Task: estimate the r²SCAN+D3(BJ) result for B2NP (space group P-6m2) (at 1 GPa).
Answer: mean electron mass 0.12 electron masses

Task: estimate the GGA-PBE result for TiSiO₄ (space group F4̄3m, #216) (on the lattice of ZrSiO4).
Answer: calculated smallest direct gap 3.397 eV

Q: What does LAK give for strontium zirconium titanium oxide (Sr₂ZrTiO₆) (space group Fm3̄m, #225)?
A: The volume is 13.4 Å³ per atom.

Task: estimate the GGA-PBEsol result for Pb2GaTaN4 (space group P4mm).
Answer: volume 14.7 Å³ per atom

Q: What does GGA-PBE give for a 2D form of vanadium oxide (V₂O₅) (+1.5% uniaxial strain along a shortest lattice vector)?
A: The electron affinity is 6.72 eV.

Task: estimate the GGA-PBE result for InAlAsSb (space group Pmm2, #25) (+2.4% biaxial strain in the (001) plane).
Answer: volume 30.1 Å³ per atom

Task: estimate the rSCAN result for Mo2SSe2Te (space group P3m1) (+1.5% biaxial strain in the (0001) plane, other dimensions held).
Answer: hole mass (harmonic mean over directions) 0.875 m_e

Q: What does HSE06@PBE give for rhombohedral LaAlO3 (space group R-3c) (+3% biaxial strain in the (11-20) plane, other dimensions held)?
A: The calculated smallest direct gap is 5.366 eV.
Measurements on unstrained LaAlO3 (R-3c) find a band gap of 5.6 eV (single crystal, optical measurement).